krypton (Kr) [P6_3/mmc] by rVV10 (remark: without LO-TO splitting) → highest phonon wavenumber at q = 0 (without LO–TO splitting) 63 cm-1
GaB2N2P [I-4m2], -1.5% biaxial strain in the (110) plane by SevenNet-0 (machine-learned potential) (remark: doubtful: it relaxed to a cell whose proportions differ from the given one's by over 8%) → E_strained − E_unstrained 2.864 meV per atom, average in-plane stress (tensile positive) -3.159 GPa
dilithium peroxide (LiO) [P-62m] by PET-OMat-S (machine-learned potential) → volume per atom 8 A^3/atom [observed: LiO (P63/mmc): volume 8.47 Å³/atom (diffraction)]
RhCo4 [I4/m] by BEEF-vdW → D(E) averaged from about 0.4 eV below to about 0.4 eV above E_F 1.200 states/eV per atom, spin polarisation in the vicinity of the Fermi level -65.37 %, largest atomic spin magnetic moment 1.788 μB
Bi2Te3-type indium sesquitelluride, +2.4% uniaxial strain along [0001], other dimensions held by r²SCAN+D3(BJ) → lowest zone-centre optic mode frequency (negative when imaginary) -52.57 cm-1
Ga6N5As [P31m] by GFN1-xTB (tight binding) → lowest zone-centre optic mode frequency (negative when imaginary) 84.33 cm-1
Mo [Im-3m], -1.6% biaxial strain in the (110) plane by LDA → D(E) averaged from about 0.2 eV below to about 0.2 eV above E_F 0.600 states/eV per atom, ⟨v_F⟩ 8.347 10⁵ m/s, E_strained − E_unstrained 12.73 meV per atom, average in-plane stress (tensile positive) -8.528 GPa
TiNbO4 [I-4m2], -2% uniaxial strain along [001] by HSE06 → magnetic moment 0.1 Bohr magnetons per atom
hexagonal gallium mononitride, +1% biaxial strain in the (10-10) plane by PBEsol on HSE06 bands + SOC → directionally averaged electron mobility at 300 K 1857 cm²/Vs, 300 K electron mobility averaged within the strain plane 1869 cm²/Vs, mobility of electrons along the normal to the strained plane at T = 300 K 1832 cm²/Vs, μ_h (300 K, directional average) 105.9 cm²/Vs, μ_h (strain-plane average, 300 K) 55.35 cm²/Vs, p-type carrier mobility at 300 K, perpendicular to the plane of applied strain 207.0 cm²/Vs [observed: GaN (2H, P63mc): electron mobility 900 cm²/(V s) (1e+16 carriers per cm³, 300 K, n-type, donor doping 1e16 cm-3); unstrained GaN (wurtzite, P63mc): hole mobility 30 cm²/(V s) (highest value)]
Ni2CuZn4 [I4/mmm] by SevenNet-l3i5 (machine-learned potential) → lowest zone-centre optic mode frequency (negative when imaginary) 38.51 cm-1
tin germanide (SnGe5) [Imm2], +3% biaxial strain in the (010) plane by PET-MAD-S 1.6 (machine-learned potential) → E_strained − E_unstrained 15.09 meV per atom, average in-plane stress (tensile positive) 3.205 GPa
Ga4P2AsSb [P-4m2] by PBEsol → calculated smallest direct gap 0.432 eV
MoAgPt intermetallic [I4mm] by OFR2 → D(E) averaged from about 0.2 eV below to about 0.2 eV above E_F 0.557 states/eV per atom, ⟨v_F⟩ 5.428 10⁵ m/s
Ga2AlP2As [P-3m1], at 1.5 GPa by optPBE-vdW → volume per atom 18 A^3/atom
titanium zirconium silicide (TiZr2Si2) [P4/mbm], on the lattice of TiTa2Si2 by PBEsol → phonon contribution to the basal-plane electrical resistivity at 300 K 31.65 uOhm cm, e-ph resistivity at 300 K (I ∥ c) 27.68 uOhm cm, EPC constant λ 0.398, average distance an electron travels between collisions at 300 K 4.116 nm
titanium niobium aluminum carbide (Ti2NbAlC2) [P3m1] by LDA (remark: doubtful: it includes the strain energy of another functional's geometry) → formation energy -0.8 eV per atom
WCuAl4 intermetallic [P4/mmm] by PBEsol → bulk resistivity at room temperature 22 uOhm cm
copper zinc bromide (Cu2ZnBr4) [P-42m] by HSE06 → lowest zone-centre optic mode frequency (negative when imaginary) 46.84 cm-1
indium gallium sulfide (InGaS2) [P2_1/m], +2.4% biaxial strain in the (010) plane by r²SCANh → calculated band gap 1.7 eV
tungsten molybdenum vanadium carbide (WMo2VC4) [Pmm2] by SevenNet-l3i5 (machine-learned potential) → K_0 363 GPa
cinnabar-type CdTe [P3121] by LDA → volume per atom 29 A^3/atom [observed: CdTe (F-43m): volume 34.01 Å³/atom (diffraction)]
delafossite copper indium oxide, +1.2% shear strain between [0001] and [1-100] by WC → lowest zone-centre optic mode frequency (negative when imaginary) 117.3 cm-1
L12 Pt3Sn [Pm-3m] by HSE06 → volume per atom 16 A^3/atom [observed: volume 16.00 Å³/atom (diffraction)]
Ca2Ni4B4ON [Cmmm] by BEEF-vdW → D(E) averaged from about 0.4 eV below to about 0.4 eV above E_F 0.400 states/eV per atom